First-principles data

compound, symmetry, system, functional, remark, result, experiment
surface-fluorinated (-111)-oriented monoclinic HfO2 (fluorine areal density 18.3 nm⁻²), -, "surface F atom (bonded to Hf; 0.5 Å below the adsorbate-free surface's top heavy atom) beside intact adsorbed iPrOH, coverage 0.76 per nm²", HSE06 ΔSCF on r²SCAN+rVV10 geometries, "its lab check passed, but had no case like this; the surface is metastable, as it has a lower form; a bond of the surface opens", BE(F 1s) relative to E_vac of the surface prior to adsorption (single-line experimental calibration) 691.16 eV, -
substitutional fluorine impurity (F_O) in an amorphous oxide of In and Ga in the atomic ratio 1:5, -, "at an O site originally bonded to Ga at 1.85 Å, Ga at 1.85 Å, Ga at 1.89 Å", HISS, "a learned potential made the glass; not checked against measurements; one site in one model; the ion has left its site, so it's more like an interstitial near a neutral vacancy", transition level (+1/-1) below E_c -0.07 eV, -
an O vacancy with added 2 H near the interface of amorphous Al2O3 on amorphous InGaZn4O7, -, 0.4 Å into the amorphous Al2O3 from interface 2, r2SCAN, one site in one model; a nearby site is lower; a lower state of another sort isn't counted; includes a wider rearrangement of the stack; an unsure charge correction; a lower structure may be missing; the passivant doesn't stay bonded at the defect; not checked against measurements, "E_b (positive = bound) vs. 2 isolated interstitial H atoms 4.5 Å into a-Al2O3, E_F at the VBM of a-InGaZn4O7 -1.63 eV; E_B (bound if positive) relative to 2 separate interstitial H atoms at 4.5 Å in a-Al2O3, for E_F = E_midgap(a-InGaZn4O7) -1.63 eV; E_B (bound if positive) relative to 2 separate interstitial H atoms at 4.5 Å in a-Al2O3, for E_F = E_CBM(a-InGaZn4O7) -1.63 eV", -
amorphous SiN:H containing 20 at.% hydrogen (modeled as Si44N62H26), -, "reaction Si-H + HF → Si-F + H2 of one molecule with one Si-H bond, at one 1.47 Å bond picked as typical, with the attacked Si bonded to H at 1.47, N at 1.74, N at 1.75 and N at 1.77 Å, and the leaving H to 1 Si, with the molecule beside it, before it reacts", r²SCAN+rVV10, the glass is a bond-switching model, distance between the attacked Si and the leaving H 1.47 Å; distance from the molecule-derived F to the attacked Si site 3.27 Å; separation between the incoming molecule's F and the transferred H 0.99 Å; distance of the transferred hydrogen atom from the leaving hydrogen atom 2.62 Å, -
the gas-phase oxygen transfer MoOCl4 + CO → MoCl4 + CO2, -, -, ωB97M-V//ωB97X-D3(BJ), -, "κ_Eckart (singlet path, highest TS, 100 °C) 1.3; κ_Eckart (singlet path, highest TS, 200 °C) 1.1; κ_Eckart (singlet path, highest TS, 300 °C) 1.1; κ_Eckart (singlet path, highest TS, 400 °C) 1.1", -
prereaction complex for gas-phase formation of NiHCl3 from NiCl2 and HCl by oxidative addition (OA), -, triplet, PBE0-D3(BJ)//ωB97X-D3(BJ), not checked against measurements, 298 K enthalpy referenced to the isolated reactants -37.5 kJ mol⁻¹, -
"CHOH(a) → CH(a) + OH(a), Al3Sc(111), Al/Sc termination", -, -, harmonic transition-state theory on optB88-vdW//rev-vdW-DF2, the same calculation in rev-vdW-DF2 missed its lab check on barriers, "base-10 logarithm of the forward reaction rate constant in s⁻¹ at 200 °C 10.4; base-10 logarithm of the forward reaction rate constant in s⁻¹ at 300 °C 10.9; base-10 logarithm of the forward reaction rate constant in s⁻¹ at 400 °C 11.3; common logarithm of the rate constant of the back reaction in s⁻¹ per site, at 300 °C and unit coverages -2.9", -
"Ni(CH2CHCH2)2/δ-Ni2Si(100) (Ni-terminated, axes b < a < c)", -, -, rev-vdW-DF2, -, change in zero-point vibrational energy (ZPVE) upon adsorption -0.03 eV; net charge of the adsorbed species by Bader analysis -0.48 e; work function change upon adsorption at one adsorbate per 1.05 nm² -0.81 eV; largest harmonic frequency of the adsorbed species 3102 cm-1, -
C, Fd-3m, Mn on C's site, r²SCAN with HSE06 band edges, such peaks were too low in GaN; this method missed its lab check on levels, "E_em (radiative h⁺ capture, initial charge -1) 3.10 eV", -
c-In2O3, -, "V_O-Si_In associate, in its lowest form at each charge", HSE06, an unsure charge correction; not checked against measurements, defect relaxation volume in charge state +3 at E_F = E_VBM -3.1 Å^3; relaxation volume in charge state +3 with the Fermi level at the conduction band minimum 14.8 Å^3, -
gas-phase dissociative electron attachment e⁻ + ZnMe2(py) → ZnMe(py) + CH3⁻, -, py: pyridine, r²SCAN-D4//ωB97X-D3(BJ), not checked against measurements, thermodynamic threshold (T = 0 K) 2.83 eV, -
rearranged form of bare β-Si3N4(0001), -, "recoil ejection of N from the surface, kick along the outward normal to the N atom, which has 2 N-Si bonds to the surface and is outermost, 1.50 nm² cell at 0 K", r²SCAN molecular dynamics, "not checked against measurements; from the kinematics of one elastic head-on hit from behind, so not a sputtering threshold", minimum incident He ion energy to reach the recoil threshold 12.4 eV; minimum incident Ne ion energy to reach the recoil threshold 8.88 eV; minimum incident Ar ion energy to reach the recoil threshold 11.2 eV; minimum incident Kr ion energy to reach the recoil threshold 17.5 eV; minimum incident Xe ion energy to reach the recoil threshold 24.7 eV; threshold electron energy for knock-on ejection 52.2 keV, -
diamond cubic Si, -, "Mn_Si defect, charge 0, spin 3/2, about C3v symmetry, nucleus: Si with 3 Si at 2.33 to 2.36 Å and 1 Mn at 2.48 Å, 2.48 Å from the atom with the most spin, mean of 3 alike", HSE06, may be spin-contaminated, spin-up minus spin-down electron count in the atom's Voronoi cell -0.233 electrons; l = 0 projected spin population in the atom's PAW sphere -0.018 electrons; l = 1 component of the spin population in the atom's PAW sphere -0.112 electrons; N_d↑ − N_d↓ in the atom's PAW sphere 0.004 electrons, -
HfSiO4 in non-crystalline form, -, "reaction Hf-O + H2 → Hf-H + H-O of one molecule with one Hf-O bond, mean over 3 typical bonds", rev-vdW-DF2 on r²SCAN+rVV10 geometries, the same calculation in r2SCAN+rVV10 missed its lab check on reaction energies; a learned potential made the glass; the search is unsure in glasses with a metal; at some sites the attacked bond doesn't fully break, overall reaction energy from the free gas molecule and guest-free glass to the product (negative if downhill) 1.40 eV, -
aqueous-phase scission of the Si-O linkage by OH⁻ in the Si(CH3)2F-OSiH3 cluster representing an organosilicate low-κ dielectric, -, "3 further explicit waters, etchant at 1 mol/L, associative path", DLPNO-CCSD(T)/CBS//B3LYP-D4 plus ωB97M-V/SMD solvation, this method missed its lab check, "ΔG‡(25 °C, largest rise from reactants or any earlier minimum) 54.9 kJ mol⁻¹; log10 of the pseudo-first-order Eyring rate constant per bond in s⁻¹ at 25 °C and 1 mol/L etchant 3.2", -
amorphous In-Zn mixed oxide with a molar In-to-Zn ratio of 1:1, -, "O atom (bonded to 3 In; to 4 In without the defect; 1.36 Å from the defect) at interstitial H (charge +1; as a hydroxyl; nearest metals In at 2.6 Å, In at 2.6 Å, In at 2.7 Å, In at 2.8 Å and In at 2.8 Å)", r2SCAN, such values missed their lab check; a learned potential made the glass; includes a lasting rearrangement of the glass, ¹⁷O quadrupolar coupling constant C_Q -3.56 MHz; asymmetry parameter of the nuclear quadrupole interaction 0.88, -
W(110) whose terrace holds 0.9 Cl atoms per nm², -, "etch step *WCl5 + *Cl → WCl6(g) (the W is an adatom, and takes Cl from the terrace), 1.13 nm² cell", RPBE//r²SCAN+rVV10, not checked against measurements; the initial surface has a lower form, reaction energy with the separated products as the final state 4.38 eV; ΔE_r to the lowest-energy adsorbed product found 2.86 eV, -
Pt(CH2CHCH2)2* → Pt(CH2CHCH2)* + CH2CHCH2* on Si-terminated PtSi(011) (lattice parameters b < a < c), -, -, harmonic transition-state theory on r²SCAN+rVV10//rev-vdW-DF2, the same calculation in rev-vdW-DF2 missed its lab check on barriers, "base-10 logarithm of the forward reaction rate constant in s⁻¹ at 200 °C 7.2; base-10 logarithm of the forward reaction rate constant in s⁻¹ at 300 °C 8.3; base-10 logarithm of the forward reaction rate constant in s⁻¹ at 400 °C 9.0; common logarithm of the rate constant of the back reaction in s⁻¹ per site, at 300 °C and unit coverages 6.0; log10 of the probability of reaction per surface impingement from the gas at 300 °C 0.0", -
amorphous In-Zn mixed oxide with a molar In-to-Zn ratio of 1:3, -, "O atom (bonded to 4 Zn; 3.55 Å from the defect) at an O vacancy (charge +2; the missing O was bonded to 2 In and 2 Zn; nearest metals In at 2.2 Å, Zn at 2.5 Å, Zn at 2.5 Å, In at 2.7 Å and In at 3.2 Å)", r2SCAN, such values missed their lab check; a learned potential made the glass, ¹⁷O quadrupolar coupling constant C_Q 5.02 MHz; asymmetry parameter of the nuclear quadrupole interaction 0.16, -
gas-phase reaction [Ti(SH)4]2 → 2 Ti(SH)4, -, -, r²SCAN-D4//PBE0-D3(BJ), not checked against measurements, reaction enthalpy for dissociation at 298 K 73.1 kJ mol⁻¹, -
aqueous cleavage of the Si-N bond of Si(NH2)3-NH2 (a cluster model of silicon nitride) by HO2⁻ (keeping its O-O bond), -, "3 further explicit waters, etchant at 1 mol/L, associative path", DLPNO-CCSD(T)/CBS//B3LYP-D4 plus ωB97M-V/SMD solvation, "this method missed its lab check; in ωB97M-V/SMD it lies below a neighboring minimum, so is no barrier from that side", "ΔG of TS2 vs. separated reactants (H transfer, 25 °C) 36.8 kJ mol⁻¹", -
BH2OC(CH3)(CHC(CH3)(O))(a) → BHOC(CH3)(CHC(CH3)(O))(a) + H(a) on molybdenum(321), -, -, optB88-vdW//rev-vdW-DF2, not checked against measurements, reaction energy with each species adsorbed separately -0.61 eV, -
first transition state in the aqueous cleavage of the Si-N bond of Si(NHSiH3)3-NH2 (a cluster model of silicon nitride) by NH2OH (by its O), -, "3 further explicit waters, etchant at 1 mol/L, associative path; at this point: Si-O forms", ωB97M-V/SMD//B3LYP-D4, -, "WBI(Si–N_leaving) 0.57; IAO net charge q(Si) of the central atom 1.74 e; IAO-derived partial atomic charge on the N being displaced -0.80 e; WBI(Si–O, forming) 0.13", -
"Ru(0001), with a quarter layer of O in hcp hollows (2×2)", -, "C atom (bonded to O and Ru, and to 3 Ru of the surface; one of 2 alike) of intact adsorbed RuCpEt(CO)2, coverage 0.99 per nm²", RPBE ΔSCF on r²SCAN+rVV10 geometries, "its lab check passed, but had no case like this; at best metastable, as a reacted form is lower", BE(C 1s) relative to the Fermi edge with single-line experimental calibration 285.46 eV, -
gaseous pentaethoxoniobium (Nb(OEt)5), -, "Nb atom (bonded to 5 O), isolated molecule", HSE06 ΔSCF on r²SCAN+rVV10 geometries, "its lab check passed, but lacked some of these elements; less sure for a transition metal in a compound", Nb 3d5/2 core-level shift with respect to Nb bound to 5 Cl atoms in gaseous NbCl5 -2.50 eV, -
4H-SiC, "P63mc, No. 186", "Rh_C defect, 4H polytype, quasi-cubic (k) C site, charge +1, no free-carrier scattering, 1e20 defects/cm³, averaged over directions", HSE06 (partly with r²SCAN force constants) + T-matrix and Boltzmann transport, "the same calculation in r2SCAN missed its lab check on dopants that give free carriers; the defect's scattering is probably a little low; from a small supercell, whose images affect the defect strongly", suppression of the phonon thermal conductivity at 300 K 69 %; increase in inverse thermal conductivity at 300 K 4.8 m K/kW, -
Sc2Pt3Si2, "Pbam, No. 55", axes c < a < b, r2SCAN, -, unit cell dimension a 6.381 Å; b-axis length 8.683 Å; c-axis length 4.051 Å, "a = 6.349, b = 8.68, c = 4.032 Å (298 K, diffraction, on the paper's own axes)"
the aqueous cleavage of the Al-O bond of Al(OH)2(H2O)-OSi(OH)3 (a cluster model of a silicate of Al) by H3PO4, -, "3 further explicit waters, etchant at 1 mol/L, a path on which the metal first binds the new group", ωB97M-V/SMD//B3LYP-D4, "this method missed its lab check; includes the metal's uptake of water; the metal may hold too few waters; forms with a further bridge, which can be much lower, were left out", "electronic energy of the third intermediate relative to the separated reactants (with the bond whole and a new group other than water on the metal) -107.9 kJ/mol; relative electronic energy of TS4 (Al–O bond breaking, separated reactants set to zero) -90.9 kJ mol⁻¹; electronic energy change from the isolated reactants to the product complex -99.8 kJ mol⁻¹", -
the reaction SiCl2I* → SiCl2* + I* on Si-terminated C49-TiSi2(021) (axes a < c < b), -, -, harmonic transition-state theory on r²SCAN+rVV10//rev-vdW-DF2, the same calculation in rev-vdW-DF2 missed its lab check on barriers, "common logarithm of the rate constant of the back reaction in s⁻¹ per site, at 300 °C and unit coverages 2.5", -
carbon-depositing step CH2C* → CH2* + C* on mixed hafnium/nitrogen-terminated HfN(100), -, -, harmonic transition-state theory on r²SCAN+rVV10//rev-vdW-DF2, "the same calculation in rev-vdW-DF2 missed its lab check on barriers; the program warned about an electronic state; the barrier may be too low, as DFT didn't follow the whole path", "base-10 logarithm of the forward reaction rate constant in s⁻¹ at 200 °C -3.3; base-10 logarithm of the forward reaction rate constant in s⁻¹ at 300 °C -0.5; base-10 logarithm of the forward reaction rate constant in s⁻¹ at 400 °C 1.5; common logarithm of the rate constant of the back reaction in s⁻¹ per site, at 300 °C and unit coverages 3.3", -
Sb adatom on freestanding monolayer 1T-HfS2, -, -, r²SCAN+rVV10, depends on the cell's size; such values missed their lab check, acceptor level (0/-1) above E_v 1.78 eV; acceptor level (0/-1) below E_c -0.16 eV; vacuum-referenced (0/-1) charge transition level -4.92 eV, -
neutral Sr atom interacting with a neutral Zr atom in vacuum, -, "lowest electronic state found, classical scattering by the repulsive part of the potential, Sr striking Zr at rest, by laboratory energy", scalar-relativistic r²SCAN, not checked against measurements, elastic stopping cross section at 196 eV 492 eV Å²; elastic stopping cross section at 588 eV 916 eV Å²; elastic stopping cross section at 1960 eV 1600 eV Å²; elastic stopping cross section at 5881 eV 2490 eV Å², -